DFT results

With HISS, we obtain for Cu5InF8 (I-4, tetragonal) an atomic volume of 12.5 A^3/atom.
Calculations on Au2CdSiS3Te (Cm, monoclinic) with DFT-r2SCAN yield an atomic volume of 24.2 A^3/atom.
With TPSS, we obtain for wurtzite ZnSe (P63mc) an atomic volume of 23.1 A^3/atom. Experiment gives it a volume of 22.39 Å³/atom (diffraction).
With DFT-HSE06, we obtain for RuAl (ruthenium aluminide) (Amm2, orthorhombic) an atomic volume of 15.2 A^3/atom. Experimentally, RuAl (Pm-3m) has a volume of 13.39 Å³/atom (diffraction).
Calculations on Hf2GeN4 (I-42d, tetragonal) (-2.4% uniaxial strain along [001]) with DFT-PBEsol yield an atomic volume of 12.4 A^3/atom.
Calculations on Ca5Cd (P4/mmm, tetragonal) with PET-OMat-S (machine-learned potential) yield an atomic volume of 37.7 A^3/atom.
With r2SCAN+D3(BJ)+SOC, we obtain for Zn3PdAg (C2/c) (at 2.5 GPa) an atomic volume of 14.1 A^3/atom.
With DFT-r2SCAN, we obtain for AuRhCu2 (P4/mmm, tetragonal) an atomic volume of 13.5 A^3/atom.
With DFT-HSE06, we obtain for MnTiF6 (manganese hexafluorotitanate) (Fm-3m, cubic) an atomic volume of 15.7 A^3/atom.
With DFT-PBEsol, we obtain for wurtzite BP (P63mc) an atomic volume of 11.5 A^3/atom. As measured, BP (F-43m) has a volume of 11.77 Å³/atom (diffraction).
With DFT-HSE06, we obtain for CsO4Br (I4_1/amd, tetragonal) an atomic volume of 21.3 A^3/atom. Measurements on it find a volume of 20.42 Å³/atom (diffraction).
Calculations on CdSnSTe (Cm, monoclinic) with DFT (LDA) yield an atomic volume of 29.6 A^3/atom.
With r2SCAN+D3(BJ), we obtain for beta-As2Te3 (R-3m) an atomic volume of 28.0 A^3/atom. In the lab, As2Te3 (C2/m) shows a volume of 28.35 Å³/atom (300 K, diffraction).
With MACE-MPA-0 (machine-learned potential), we obtain for SrAs2Sc2O7 (R32, rhombohedral) an atomic volume of 19.0 A^3/atom.
Calculations on Sr5BaO6 (C2/m, monoclinic) with PET-MAD-S 1.6 (machine-learned potential) yield an atomic volume of 17.9 A^3/atom.
With DFT-PBEsol, we obtain for In3GaAs4 (P-4m2) an atomic volume of 26.8 A^3/atom.